DFT results

We ran PBEsol on IrPt2NiSi4 (Pm) and found that its mean atomic volume is 14 Å³/atom.

We ran r2SCAN on SnGaYMgN4 (Pm) and found that its mean atomic volume is 14 Å³/atom.

We ran PET-MAD-S 1.6 (machine-learned potential) on Na6SbBi (P-6m2) (+2% uniaxial strain along [0001]) and found that its mean atomic volume is 30 Å³/atom.

We ran LDA on In2NP (P3m1) and found that its mean atomic volume is 20 Å³/atom.

We ran rev-vdW-DF2 on SSeI4 (Cmmm) and found that its mean atomic volume is 39 Å³/atom.

When SrNa2SiS4 (I-42m) is calculated with r2SCAN, the mean atomic volume is 23 Å³/atom.

We ran PET-MAD-S 1.6+D3(BJ) (machine-learned potential) on chalcopyrite GaAgSe2 (+4.5% (001) biaxial strain) and found that its mean atomic volume is 25 Å³/atom. In experiments on unstrained GaAgSe2 (I-42d), the volume is 24.26 Å³/atom (diffraction).

When Ag2PbP2O7 (P-1) (-1% uniaxial strain along [100]) is calculated with SevenNet-l3i5 (machine-learned potential), the mean atomic volume is 15 Å³/atom. Measurements on unstrained Ag2PbP2O7 (P-1) find a volume of 14.17 Å³/atom (diffraction).

When MnS2 (Pa-3) (spin-paired calculation) is calculated with PBEsol, the mean atomic volume is 13 Å³/atom.

We ran LDA on PtPdI4 (Pc) and found that its mean atomic volume is 29 Å³/atom.

We ran r2SCAN on BiNaSe2 (R-3m) and found that its mean atomic volume is 27 Å³/atom.

When Mo2AlKO8 (P-3m1) is calculated with PET-OMat-S (machine-learned potential), the mean atomic volume is 17 Å³/atom.

We ran PBE on CeSrO3 (P3m1) (-2% (0001) biaxial strain) and found that its mean atomic volume is 15 Å³/atom.

When PbMg (P-6m2) is calculated with PBE+D3(BJ)+SOC, the mean atomic volume is 26 Å³/atom.

When Ag3V (Pm-3m) (-1% [111] uniaxial strain) is calculated with MACE-MPA-0 (machine-learned potential), the mean atomic volume is 18 Å³/atom.

When In5NP2As2 (R3m) is calculated with GFN1-xTB (tight binding), the mean atomic volume is 25 Å³/atom.